Simulation summary

As measured, unstrained MoO3 (Pnma) has a volume of 12.68 Å³/atom (diffraction). α-MoO3 (Pnma) ((100)-plane biaxial strain: +0.8%) was studied in rev-vdW-DF2, where its V/N equals 13 Å³/atom.

VFe2Al (P4/mmm) was studied in r2SCAN, where its V/N equals 11 Å³/atom.

Within r2SCAN, Sr6Al2O (Fm-3m) is found to have a V/N of 33 Å³/atom.

Ba2FeTaO6 (P4/mmm) (+0.8% biaxial strain in the (001) plane) was studied in GAM (remark: not the ground state), where its V/N equals 14 Å³/atom.

SnPt3Te8 (P-3m1) ((0001)-plane biaxial strain: -1%) was studied in rev-vdW-DF2, where its V/N equals 26 Å³/atom.

SrMnP (P4/nmm) was studied in HSE06 (remark: doubtful), where its V/N equals 26 Å³/atom.

Within SCAN+rVV10, Ga3Al3As4Sb2 (P3m1) is found to have a V/N of 25 Å³/atom.

Within PET-MAD-S 1.6 (machine-learned potential), Pb5GeSe3S3 (P4/mmm) is found to have a V/N of 27 Å³/atom.

NbTiMoS6 (P3m1) ((0001)-plane biaxial strain: +2%) was studied in rVV10, where its V/N equals 20 Å³/atom.

As measured, Mo3Te4 (R-3) has a volume of 24.94 Å³/atom (293 K, diffraction). Within PBEsol, Mo3Te4 (R-3) is found to have a V/N of 25 Å³/atom.

rock-salt SnAs (Fm-3m) was studied in LDA, where its V/N equals 23 Å³/atom.

AlAuB4 (P6/mmm) (6 GPa) was studied in r2SCAN, where its V/N equals 9 Å³/atom.

Ge2SSe (Pmc2_1) was studied in rev-vdW-DF2, where its V/N equals 22 Å³/atom.

Within PET-OMAD-S+D3(BJ) (machine-learned potential), GaAl5P4As2 (Cm) (-2% biaxial strain in the (001) plane) is found to have a V/N of 20 Å³/atom.

As measured, MoCo3 (P63/mmc) has a volume of 11.69 Å³/atom (diffraction). MoCo3 (R-3m) was studied in PBEsol, where its V/N equals 11 Å³/atom.

Within HSE06+D3, Xe (P6_3/mmc) (4.5 GPa) is found to have a V/N of 42 Å³/atom.

Within PBEsol, YCu4Al2 (I4/mmm) (-3.6% biaxial strain in the (001) plane) is found to have a V/N of 14 Å³/atom.

MgSnO3 (P4mm) was studied in r2SCAN+D3(BJ), where its V/N equals 14 Å³/atom.

Within r2SCAN, LaYIr2Zn (Pmmn) (at 4.5 GPa) is found to have a V/N of 20 Å³/atom.

Within MACE-MPA-0 (machine-learned potential), Ti3Cu7 (C2/m) is found to have a V/N of 14 Å³/atom.

Within rev-vdW-DF2, HfSnS2Te2 (Imma) ((001)-plane biaxial strain: +2.4%) is found to have a V/N of 29 Å³/atom.

Y2AuMg (Fm-3m) ((111)-plane biaxial strain: -1%) was studied in mBEEF, where its V/N equals 24 Å³/atom.

KMn2Br7 (Cmmm) was studied in r2SCAN (remark: not the ground state), where its V/N equals 32 Å³/atom.

Si3W2C2N3 (R3m) (at 16 GPa) was studied in r2SCAN, where its V/N equals 8 Å³/atom.

When VPt (P4/mmm) is measured, the volume is 14.08 Å³/atom (diffraction). VPt (P4/mmm) was studied in r2SCAN, where its V/N equals 14 Å³/atom.

Within PET-OMat-S (machine-learned potential), Fe8Hg (I4/mmm) is found to have a V/N of 13 Å³/atom.

Within HSE12, ZrNi2Sb (P6_3/mmc) is found to have a V/N of 16 Å³/atom.

When CuMn2O4 (Fd-3m) is measured, the volume is 10.25 Å³/atom (diffraction). CuMn2O4 (Fd-3m) (parallel spin configuration) was studied in LDA, where its V/N equals 9 Å³/atom.

Experiment gives unstrained Ba2ZnO3 (C2/c) a volume of 17.36 Å³/atom (diffraction). Ba2ZnO3 (Immm) (uniaxial strain ε = +2% along [100]) was studied in HSE06, where its V/N equals 18 Å³/atom.

Within r2SCAN, Pt2NbGe2 (I4/mmm) is found to have a V/N of 17 Å³/atom.

Measurements on SrTiO3 (Pm-3m) find a volume of 11.91 Å³/atom (diffraction). Within SevenNet-l3i5+D3(BJ) (machine-learned potential), SrTiO3 (Amm2) is found to have a V/N of 12 Å³/atom.

NbSn4S6Se4 (P3m1) was studied in optB88-vdW, where its V/N equals 24 Å³/atom.